Simulation summary

* hcp iridium in P6_3/mmc: DFT-r2SCAN lattice parameter a 2.730 angstrom, c-axis length 4.420 angstrom, crystal density 22.37 g/cm^3, avg. NN distance rNN 2.714 angstrom, smallest first-neighbour distance of iridium 2.714 angstrom, d_max from Ir to its first coordination shell 2.730 angstrom [expt.: Ir (Fm-3m): density = 22.4 g/cm³ (298 K, rounded value)]
* trigonal RbLiZrF6 in P312: DFT-HSE06 calculated smallest direct gap 9.418 eV
* orthorhombic HfTi3CN in Amm2: HISS calculated VBM–CBM gap 0.00 eV
* GaAlBAs3 in Imm2: DFT-PBEsol hole effective mass (harmonic mean over directions) 0.173 m₀, Voigt–Reuss–Hill shear modulus 52.28 GPa, VRH-averaged elastic modulus E 130.4 GPa, ν_VRH 0.247, theoretical Vickers hardness (Hv, empirical model) 7.895 GPa
* rhombohedral NaLuTe2 in R-3m: DD-r2SCANH calculated VBM–CBM gap 2.26 eV
* Cd2SeTe in P3m1: DFT-r2SCAN elastic stiffness coefficient c33 74.47 GPa, elastic stiffness coefficient c44 11.82 GPa, ν_VRH 0.355, longitudinal wave speed cL in a polycrystal 3.352 km s⁻¹, speed of sound (shear waves, polycrystal) 1.589 km s⁻¹, θD from elastic constants 167.6 K
* LaRhGa6 in P4/mmm: optB88-vdW density of states within about 0.2 eV of the Fermi energy 0.353 states/eV per atom
* hexagonal barium aluminum oxide (BaAl2O4) in P6_322, uniaxial [1-100] strain of -0.75%: DFT-HSE06 lowest ω_opt(Γ) (< 0 if imaginary) 47.52 1/cm
* rhombohedral InAl6P6As in R3m: DFT-PBEsol calculated smallest direct gap 1.968 eV
* tetragonal YHfNi in P4/nmm: DFT-PBEsol heat of formation -0.32 eV per atom
* hexagonal Al3AsSb2 in P6_3mc: PET-OMat-S (machine-learned potential) Voigt–Reuss–Hill shear modulus 30.51 GPa, VRH-averaged elastic modulus E 76.75 GPa, elastic stiffness coefficient c11 95.78 GPa, elastic stiffness coefficient c12 36.48 GPa, elastic stiffness coefficient c13 23.81 GPa, elastic stiffness coefficient c33 115.7 GPa
* tetragonal Hf2RhNi in P4/mmm: DFT-PBEsol (remark: without LO-TO splitting) maximum zone-center phonon frequency (no LO-TO splitting) 167 1/cm
* hexagonal Co6ZnGaPb4 in P6/mmm: GAM density of states within about 0.4 eV of the Fermi energy 1.226 states/eV per atom, spin polarisation of the electronic states near the Fermi level -69.34 %, largest atomic spin magnetic moment 1.641 μ_B
* tetragonal lanthanum orthovanadate (LaVO4) in I4_1/a, at a pressure of 1.5 GPa: DFT-PBEsol V/N 13.0 Å^3/atom [expt.: LaVO4 (P21/c) at ambient pressure: volume = 13.90 Å³/atom (293 K, diffraction)]
* tetragonal SrAu2Al2 in I4/mmm: TPSS density of states within about 0.2 eV of the Fermi energy 0.496 states/eV per atom
* trigonal SrAl2C2 in P-3m1: optB88-vdW (remark: doubtful: it includes the strain energy of another functional's geometry) heat of formation -0.32 eV per atom
* FeCuB2 in Imm2: DFT-r2SCAN speed of sound (shear waves, polycrystal) 3.202 km s⁻¹, θD from elastic constants 514.9 K
* Mg3PtAu2 in P4/mmm: MACE-MPA-0 (machine-learned potential) elastic stiffness coefficient c44 53.99 GPa, ν_VRH 0.367
* Cs2RbAsF6 in Fm-3m: DD-RSH-CAM calculated VBM–CBM gap 8.39 eV
* MgB2Se4 in I4/m: DFT (LDA) effective mass of electrons 0.47 m₀
* trigonal InScAl6N8 in P3m1: DFT-r2SCAN (remark: without LO-TO splitting) maximum zone-center phonon frequency (no LO-TO splitting) 864 1/cm
* cubic KAg3ZrSe4 in P-43m, +1.6% [110] uniaxial strain, lateral dimensions fixed: AM05 calculated smallest direct gap 1.797 eV
* rhombohedral PdNiCl6 in R-3: PBEsol+SOC (remark: not the ground state) calculated VBM–CBM gap 0.15 eV
* hexagonal LiHfNO in P-6m2: DFT-PBEsol effective mass of electrons 0.59 m₀